DFT results

KF·2H2O (Pmc2_1) | an optimally tuned hybrid | computed band gap 10.6 eV
BaPb2F6 (P-3m1) | DD-r2SCANH with spin-orbit coupling | computed band gap 7.5 eV
CoNi2ZnAl2 (P4/mmm) | DFT-r2SCAN | computed band gap 0.0 eV
Rb2Zn3S4 (Ibam) | DFT-HSE06 | computed band gap 3.9 eV
NaRhCd3 (P-3m1) | DFT-HSE06 | computed band gap 0.0 eV
MgMn4BeAs4 (P222) | DFT-r2SCAN | computed band gap 0.8 eV
BaGe3P2S4 (P1) | DFT-HSE06 | computed band gap 1.9 eV
ZrICl (C2/m) | evGW0 | computed band gap 1.1 eV
CsCuSe (Cmcm) | DFT-HSE06 | computed band gap 2.7 eV
NaGeCl3 (P2_13) | DFT-HSE06 | computed band gap 4.7 eV
CaAgAs (P4/nmm) | DFT-PBE | computed band gap 0.0 eV
La3SnS3 (C2) | r2SCAN+rVV10 | computed band gap 0.2 eV
PbMg(TeO3)2 (P3m1) | DFT-HSE06 | computed band gap 4.2 eV
α-eucryptite (LiAlSiO4) (R3) | PBE0 | computed band gap 7.8 eV
LuGaO3 (R-3) | DFT-HSE06 | computed band gap 5.6 eV
Tl2PdF4 (P4/mmm) | DFT-HSE06 | computed band gap 3.2 eV
potassium dititanate (C2/m) | DFT-HSE06 | computed band gap 5.2 eV
PbLu2O4 (Cmcm) | DFT-HSE06 | computed band gap 3.6 eV
Si2AsPH2 (P2_1) | DFT-HSE06 | computed band gap 2.9 eV
thallium calcium bromide (Pnma) | DFT-r2SCAN | computed band gap 4.4 eV
zinc metaphosphate (C2) | DD-r2SCANH with spin-orbit coupling | computed band gap 10.2 eV
antifluorite K2PtCl6 (Fm-3m) | HSEsol | computed band gap 3.2 eV
Tl2Hg3Se4 (Pbcn) | DFT-HSE06 | computed band gap 1.5 eV; vs experiment: Tl2Hg3Se4 (C2/c): optical gap = 1.57 eV (at an unstated temperature)
In2Al3SbAs4 (C2) | DFT-HSE06 | computed band gap 1.7 eV